Simulation summary

| compound | symmetry | case | functional | result | experiment |
|---|---|---|---|---|---|
| Fe₃Si | P4/mmm | - | r²SCAN | electronic DOS in a window of about ±0.4 eV centered on the Fermi energy 0.809 states/eV per atom; DOS spin polarization near EF -25.04 %; maximum site-projected spin moment 2.601 μ_B | Fe3Si (DO3 ordered, Fm-3m): ordered moment 1.35 μB (for Fe, polarized neutron diffraction) |
| Pd₂AuZn₆ | P-62m | - | PET-OMAD-S (machine-learned potential) | K0 119 GPa | - |
| HfTaAg | P4/nmm | point defect Zr_Ta, sublattice concentration 1/8 | TM | electronic DOS in a window of about ±0.4 eV centered on the Fermi energy 0.841 states/eV per atom | - |
| SrO2 | C2/c | (010) surface, 5.7 Å film | PBEsol | surface energy γ 1.1 J/m² | - |
| ordered Na₀.₈₇₅Li₀.₁₂₅O | C2/m | - | PBEsol | average nearest-neighbor distance around Li (CN = 6) 2.406 Å; average nearest-neighbor distance around Na (CN = 6) 2.358 Å | - |
| Ti₅Zn₂Ga₅ | C2/m | - | PBEsol | electronic DOS in a window of about ±0.4 eV centered on the Fermi energy 0.612 states/eV per atom | - |
| HfGeTe(100) surface | P4/nmm | 3.8 Å thick | SOGGA | calculated band gap 0.0 eV | - |
| Pt5S4Se3Te3 | P1 | As substituting for S (site 4 of 4), 1 in 8 | HSE06+D3(BJ) | electronic DOS in a window of about ±0.4 eV centered on the Fermi energy 0.137 states/eV per atom | - |